Simulation summary

tetragonal BaCu2S2 was studied in MACE-MPA-0 (machine-learned potential), where its lowest zone-center optical phonon frequency (negative if imaginary) equals 58.70 cm-1.
C8H18N2Se4 (#12) was studied in HSE06+D3(BJ) (remark: doubtful: it includes the strain energy of another functional's geometry), where its enthalpy of formation equals -0.1 eV/atom.
Within DFT-r2SCAN, ordered Ta1.5Nb0.5O5 (#8) (-1.6% (001) biaxial strain) (remark: doubtful) is found to have a direction-averaged hole mass mh (harmonic mean) of 2.105 m₀.
CaZrSiGeO7 (#1) was studied in DFT-HSE06, where its cell length a equals 4.787 Å, its lattice parameter b equals 5.593 Å, its c equals 5.590 Å, its volumetric mass density equals 4.000 g/cc and its average distance from each atom to its closest neighbor equals 1.764 Å.
Within HSE06+D3, C18H22N2O4 (#2) is found to have a cell length a of 7.150 Å, a lattice parameter b of 7.232 Å, a c of 8.616 Å, a volumetric mass density of 1.369 g/cc and an average distance from each atom to its closest neighbor of 1.120 Å. Experimentally, it has a = 7.216, b = 7.335, c = 8.845 Å (single crystal, 295 K, single-crystal X-ray diffraction, on the paper's own axes).
Within SCAN+rVV10, La5Cd2Sn (#140) is found to have a DOS near EF (about ±0.4 eV) of 1.146 states/eV per atom.
Within r2SCAN-L, AgGe2P3 (#44) is found to have a DOS near EF (about ±0.2 eV) of 0.087 states/eV per atom.
Li2MnCl4 (#121) (+0.8% (001) biaxial strain) was studied in DFT-PBEsol, where its total magnetic moment per atom equals 0.7 Bohr magnetons per atom.
Within TASK, KMn3O6 (#12) is found to have a largest on-site spin moment of 3.408 Bohr magnetons.
MnPd8 (#139) was studied in DFT-HSE06, where its calculated VBM–CBM gap equals 0.0 eV.
Ti2W3O12 (Pbcn) was studied in r2SCAN+D3(BJ)-ATM, where its mean atomic volume equals 17 Å³ per atom.
Ta8In (#139) was studied in PET-OMat-S (machine-learned potential), where its mean atomic volume equals 19 Å³ per atom.